Simulation summary

We ran PET-OMAD-S (machine-learned potential) on PtCu$_5$ (C2/m) ([001] axis strained uniaxially by +1%) and found that its volume is 12.1 A^3/atom.
When TiTaNb$_2$Co$_8$ (R3m) is calculated with DFT-r2SCAN, the lattice parameter a is 4.699 Å, the c lattice constant is 23.04 Å, the crystallographic density D$_x$ is 10.02 g/cm^3, the average nearest-neighbor distance is 2.453 Å, the minimum first-shell distance around Nb is 2.683 Å and the maximum distance from Nb to its first-shell neighbors is 2.937 Å.
We ran r²SCAN+rVV10 on SnZr$_2$SiO$_8$ (Cmm2) and found that its computed band gap E$_g$ is 3.33 eV.
In experiments on unstrained NdS (Fm-3m), the volume is 22.92 Å³/atom (diffraction). We ran DFT-PBE on rock-salt NdS (ε$_{biax}$ = -1% in the (001) plane) and found that its volume is 23.7 A^3/atom.
When Sn$_3$GeSi$_3$ (Cm) (shear strain of +2.25% between the [001] and [010] directions) is calculated with DFT-r2SCAN, the average nearest-neighbor distance is 2.477 Å, the minimum first-shell distance around Sn is 2.572 Å and the maximum distance from Sn to its first-shell neighbors is 2.829 Å.
When Bi2Te3-type In$_2$Te$_3$ (+2.4% (0001) biaxial strain, out-of-plane dimension fixed) is calculated with PBE+D3(BJ), the density of states N(E) averaged over approximately E$_F$ ± 0.2 eV is 0.283 states/eV per atom, the E$_{strain}$ is 10.93 meV/atom and the half-trace of the in-plane stress tensor (compression negative) is 2.301 GPa.
We ran DFT-PBE on NaLiSb$_2$Se$_4$ (Pmm2) (+2% strain along [001], no Poisson relaxation) and found that its electron effective mass m* is 0.06 m0.
When NbWS$_4$ (Cm) (shear strain of +1.8% between the [001] and [010] directions) is calculated with PBE+D3(BJ), the density of states N(E) averaged over approximately E$_F$ ± 0.2 eV is 0.449 states/eV per atom, the E$_{strain}$ is 1.496 meV/atom and the tangential stress is 1.493 GPa.
We ran DFT-PBEsol on Ca$_2$TiSnO$_6$ (Fm-3m) (remark: doubtful: the cell is unstable against strain in DFT) and found that its C$_{11}$ is 332.4 GPa, its C$_{12}$ is 96.12 GPa and its C$_{44}$ is -324.9 GPa.
When GeSi5 (Imm2) is calculated with DFT-PBE, the volume is 20.9 A^3/atom.
We ran DFT (LDA) on GeSi11 (C2) (+2.25% shear strain between [100] and [010]) and found that its computed band gap E$_g$ is 0.29 eV.
When Y2Mn2O7 (Fd-3m) is calculated with SCAN, the maximum spin magnetic moment on a single atom is 2.790 μB.
When a 2D form of WSeS (uniaxially strained by +2.25% along a shortest lattice vector) is calculated with DFT-PBE (remark: doubtful), the ionization energy is 5.26 eV.
When unstrained SiO2 (hexagonal, P3121) is measured, the band gap is 8.9 eV (direct). When SiO2 (Pna21) (+1.2% uniaxial strain along [010]) is calculated with HSE06@PBE, the computed band gap E$_g$ is 7.49 eV.
We ran DFT-PBE on MnB2ZrO6 (R-3) (remark: doubtful) and found that its harmonic average of the effective mass of holes over crystal directions is 1.852 m0.
When Ca$_2$ZnH$_6$ (I4/mmm) is calculated with DFT-PBEsol, the volume is 9.7 A^3/atom.
We ran DFT-PBEsol on Ta$_2$AsP (Imm2) (ε$_{biax}$ = -1% in the (001) plane) and found that its volume is 16.1 A^3/atom.
We ran DFT-r2SCAN on HfZrO4 (R-3m) (remark: without LO-TO splitting) and found that its highest Γ-point phonon frequency is 600 cm⁻¹.
We ran DFT-PBEsol on CoAgCu (P3m1) (-3% biaxial strain in the (0001) plane) and found that its computed band gap E$_g$ is 0.00 eV.
We ran DFT (LDA) on NaAg$_2$AsS$_4$ (I-42m) and found that its crystallographic density D$_x$ is 4.154 g/cm^3, its average nearest-neighbor distance is 2.330 Å, its lattice parameter a is 6.029 Å, its c lattice constant is 9.718 Å and its average As-site bond length (4 nearest neighbors) is 2.192 Å.
We ran DFT-PBE on TiSiO$_4$ (Cmmm) ([001] axis strained uniaxially by -1%) and found that its volume is 9.3 A^3/atom.
When Ti$_2$N$_2$O (Cmc2$_1$) (shear strain of +3.6% between the [100] and [001] directions) is calculated with HSEsol, the computed lowest direct band-gap energy E$_{dir}$ is 3.197 eV.
When Mg2Pb4S5Se (P3m1) is calculated with DFT-PBE, the crystallographic density D$_x$ is 4.868 g/cm^3, the average nearest-neighbor distance is 2.665 Å, the lattice parameter a is 4.259 Å, the c lattice constant is 24.24 Å and the average Pb-site bond length (4 nearest neighbors) is 2.875 Å.
When B2PN (P-4m2) (-0.8% biaxial strain in the (001) plane) is calculated with DFT-PBEsol (remark: doubtful: the gap is so narrow that the bands may be inverted), the harmonic average of the effective mass of holes over crystal directions is 0.233 m0.
We ran MACE-MPA-0 (machine-learned potential) on TaTiRu$_2$ (P4/mmm) (ε$_{biax}$ = -3% in the (100) plane) and found that its E$_{strain}$ is 20.48 meV/atom and its half-trace of the in-plane stress tensor (compression negative) is -6.909 GPa.
We ran PET-OMat-S+D3(BJ) (machine-learned potential) on Hg2ZnTe3 (C2) and found that its volume is 28.9 A^3/atom.
When YSc$_6$AlN$_8$ (C2/m) ([001] axis strained uniaxially by +1.6%) is calculated with DFT-PBE, the lattice parameter a is 10.11 Å, the unit-cell edge length b is 4.550 Å, the c lattice constant is 9.123 Å, the crystallographic density D$_x$ is 4.409 g/cm^3, the average nearest-neighbor distance is 2.202 Å and the minimum first-shell distance around Sc is 2.194 Å.
We ran DFT-PBEsol on BaTeF$_6$ (Fdd2) ([010] axis strained uniaxially by -2%) and found that its electron effective mass m* is 3.13 m0.
When GeCSi2O8 (C2) is calculated with DFT-r2SCAN, the harmonic average of the effective mass of holes over crystal directions is 2.564 m0.
When Ti$_3$Hf$_3$N$_8$ (Imm2) is calculated with PET-OMAD-S (machine-learned potential) (remark: without LO-TO splitting), the highest Γ-point phonon frequency is 828 cm⁻¹.
When Be$_4$I$_5$Br$_3$ (P1) is calculated with r²SCAN+D3(BJ), the harmonic average of the effective mass of holes over crystal directions is 2.925 m0.
Experimentally, LiF (Fm-3m) has a band gap of 13.7 eV (single crystal, optical absorption). We ran HSE06@PBE on LiF and found that its computed band gap E$_g$ is 11.62 eV.